| formula | symmetry | system | functional | computed direct band gap [eV] | measured |
|---|---|---|---|---|---|
| demicheleite-(I) (bismuth sulfoiodide) | - | - | GGA-PBEsol | 1.68 | smallest direct gap = 1.63 eV (room-temperature photoluminescence peak) |
| Cu4O3 | I41/amd | - | HSE06+D3 | 2.55 | Cu4O3 (tetragonal paramelaconite, I41/amd): smallest direct gap = 1.65 eV (film, UV-vis transmittance and reflectance) |
| corundum-type Ta2Mg4O9 | P-3c1 | - | r2SCAN+rVV10 | 4.83 | - |
| InBiBa2Se5 | Cmc2_1 | - | r2SCANh | 2.24 | - |
| CsYHgSe3 | Cmcm | - | HSEsol | 2.31 | band gap = 2.54 eV (single crystal, (001) face, single-crystal optical absorption) |
| Re4Si7 | Cm | - | HSE | 0.61 | ReSi1.75 (alloy, triclinic, P1): smallest direct gap = 0.36 eV (298 K, optical measurements) |
| AgCs2F4 | Cmce | - | PBE0 | 4.11 | - |
| orthoferrite YFeO3 | - | - | HSEsol | 3.53 | band gap = 2.58 eV |
| rhombohedral bismuth telluride | - | geometry optimized at the r²SCAN+rVV10 level | r2SCANh | 1.04 | smallest direct gap = 0.18 eV |
| Al4BaSe7 | Pc | geometry optimized at the r²SCAN+rVV10 level | CAM-B3LYP | 6.21 | - |
| tetragonal BaTiO3 | P4mm | - | HSE06+D3 | 3.72 | smallest direct gap = 3.05 eV (tetragonal, single crystal, 298 K, from k^2 extrapolation, optical absorption edge) |
| Mg2Pb | Fm-3m | on the r2SCAN structure | G0W0 from r2SCAN | 0.72 | - |